1. 6H-ZnS [No. 186], (10-10) surface, film thickness 7.8 Å: PBE0@PBE computed smallest valence-to-conduction band gap at the same k-point 2.751 eV [measured: bulk ZnS (6H, P63mc): band gap 3.84 eV]
2. H-LaBO3 [P21/m], (010) surface, 7.7 Å film: HSE06@PBE computed smallest valence-to-conduction band gap at the same k-point 6.095 eV
3. wurtzite AlN [No. 186]: HSEsol computed smallest valence-to-conduction band gap at the same k-point 5.297 eV [measured: band gap 6.1 eV (wurtzite, 0 K)]
4. CdI2-type GeI2, two-dimensional crystal, 2-layer: LDA computed smallest valence-to-conduction band gap at the same k-point 2.069 eV [measured: bulk GeI2 (P-3m1): band gap 2.59 eV (optical measurement)]
5. rhombohedral scandium oxide (Sc2O3) [No. 167], (0001) surface, film thickness 4.7 Å: PBE computed smallest valence-to-conduction band gap at the same k-point 3.147 eV [measured: bulk Sc2O3 (cubic, Ia-3): band gap 6.0 eV]
6. trigonal Pb3 S1 Se1 Te1 [No. 156], (11-20) surface, film thickness 6.4 Å: HSE06@PBE computed smallest valence-to-conduction band gap at the same k-point 1.147 eV
7. monoclinic zirconium selenide (ZrSe2) [No. 14]: LDA (remark: doubtful: the gap is so narrow that the bands may be crossed or inverted) computed smallest valence-to-conduction band gap at the same k-point 0.523 eV [measured: ZrSe2 (P-3m1): smallest direct gap 1.61 eV]
8. monoclinic hafnium tin oxide (HfSnO4) [No. 12]: r2SCAN computed smallest valence-to-conduction band gap at the same k-point 3.828 eV
9. CdI2-type MgI2 [P-3m1], sheet, 3 layers: rev-vdW-DF2 computed smallest valence-to-conduction band gap at the same k-point 3.803 eV
10. trigonal S3 Te1 Zn4 [No. 156]: PBE0@PBE computed smallest valence-to-conduction band gap at the same k-point 1.869 eV
11. trigonal platinum sulfide (PtS2) [No. 164], two-dimensional crystal, 2-layer: HSE06 computed smallest valence-to-conduction band gap at the same k-point 1.946 eV
12. hexagonal platinum oxide (PtO2) [No. 186], two-dimensional crystal, 4-layer: HSE06@PBE computed smallest valence-to-conduction band gap at the same k-point 3.469 eV
13. monoclinic Al1 As2 Ga2 P1 [No. 8], (010) surface, film thickness 7.9 Å: PBEsol computed smallest valence-to-conduction band gap at the same k-point 1.260 eV
14. monoclinic Ge3 S1 Te2 [No. 8]: HSE06@PBE computed smallest valence-to-conduction band gap at the same k-point 0.743 eV
15. rock-salt MgS [Fm-3m], (001) surface, 15.5 Å film: AM05 computed smallest valence-to-conduction band gap at the same k-point 2.971 eV
16. rhombohedral sodium bismuth fluoride (NaBiF4) [No. 166]: HSE06@PBE computed smallest valence-to-conduction band gap at the same k-point 6.008 eV
17. monoclinic S1 Se3 W2 [No. 11]: PBE+D3(BJ) computed smallest valence-to-conduction band gap at the same k-point 1.144 eV
18. trigonal K2 P1 Pb2 Sb1 [No. 156]: PBE computed smallest valence-to-conduction band gap at the same k-point 0.305 eV
19. orthorhombic O4 Si1 Sn1 [No. 65], (010) surface, film thickness 9.8 Å: PBE computed smallest valence-to-conduction band gap at the same k-point 1.243 eV
20. trigonal Al4 As2 P1 Sb1 [No. 156], (11-20) surface, film thickness 6.1 Å: PBE0@PBE computed smallest valence-to-conduction band gap at the same k-point 2.047 eV
21. monoclinic Al1 O4 P1 [No. 4], (001) surface, film thickness 4.5 Å: PBEsol computed smallest valence-to-conduction band gap at the same k-point 5.617 eV
22. cesium rubidium gold selenide (CsRbAu2Se2), slab cut parallel to the (010) plane, ≈11-Å-thick layer, indices in the ordered crystal's lattice basis: PBEsol computed smallest valence-to-conduction band gap at the same k-point 1.410 eV
23. rhombohedral C1 K4 Se1 Zn1 [No. 160], (11-20) surface, film thickness 5.5 Å: PBEsol (remark: doubtful: the gap is so narrow that the bands may be crossed or inverted) computed smallest valence-to-conduction band gap at the same k-point 0.060 eV
24. rutile SnO2 [P42/mnm], (001) surface, 6.4 Å film: r2SCAN computed smallest valence-to-conduction band gap at the same k-point 1.410 eV [measured: bulk SnO2 (P42/mnm): band gap 3.3 eV (powder, diffuse-reflectance absorption edge)]